Simulation summary

Q: What does r2SCAN+rVV10 give for Tl2GeS3 (P-1)?
A: The energy released on O2 uptake is 4.21 eV per molecule and the first-step O2 uptake by mass is 2.8 %.

Task: estimate the PBE result for Os2Ta (I4/mmm).
Answer: crystallographic density Dx 19.79 g/cc, decomposition energy ΔEd (compound minus competing phases) 80 meV/atom, E_coh 8.42 eV/atom and density of states at the Fermi level 0.49 per eV per atom

Task: estimate the r2SCAN result for Au3OsLu4 (Im-3m) (no spin).
Answer: volume per atom 20.6 Å^3/atom

Q: What does r2SCAN give for Ac2BaP2 (I4/mmm)?
A: The magnetic moment per atom is 0.00 Bohr magnetons per atom.

Task: estimate the r2SCAN+rVV10 result for Sr2SiO4 (I4/mmm).
Answer: crystallographic density Dx 5.34 g/cc, decomposition energy ΔEd (compound minus competing phases) 210 meV/atom and E_coh 6.02 eV/atom
Experiment gives Sr2SiO4 (phase not stated) a density of 4.5 g/cm³.

Q: What does r2SCANh give for PdCoTl2F6 (P4/mmm)?
A: The maximum magnetic moment on an individual atom is 2.60 Bohr magnetons and the magnetization is 0.00 T.

Q: What does r2SCAN give for MoNiSi (Cmcm)?
A: The compression modulus is 267 GPa.

Task: estimate the PET-MAD corrected by r2SCAN, by classical dynamics at 300 K result for VBO4 (R-3) (temperature: 800).
Answer: linear thermal expansion coefficient at 300 K from molecular dynamics with a DFT-corrected potential -5.0 ppm/K

Task: estimate the r2SCAN result for TiAl2BeO6 (P-1).
Answer: computed bandgap 3.32 eV

Task: estimate the PBE result for L12 ScIr3 (Pm-3m).
Answer: magnetic moment per atom 0.00 Bohr magnetons per atom

Q: What does r2SCAN give for Be6CuMn2 (P-3m1) (no spin)?
A: The compression modulus is 171 GPa.

Q: What does HSE06 give for Sc2BaOF6 (Cmcm)?
A: The computed Eg^dir is 6.86 eV.

Q: What does r2SCAN+rVV10 give for Tl2HgBe2F8 (R-3m)?
A: The crystallographic density Dx is 7.21 g/cc, the decomposition energy ΔEd (compound minus competing phases) is 0 meV/atom and the E_coh is 4.19 eV/atom.

Q: What does r2SCAN+U give for Cr2Ag3F12 (P-3)?
A: The maximum magnetic moment on an individual atom is 2.42 Bohr magnetons and the magnetization is 0.30 T.

Q: What does r2SCAN give for LaNi9Si4 (I4/mcm)?
A: The volume per atom is 12.3 Å^3/atom.
As measured, it has a volume of 12.71 Å³/atom (diffraction).

Task: estimate the r2SCAN+rVV10 result for MnZnPN3 (P21).
Answer: crystallographic density Dx 5.00 g/cc and E_coh 4.49 eV/atom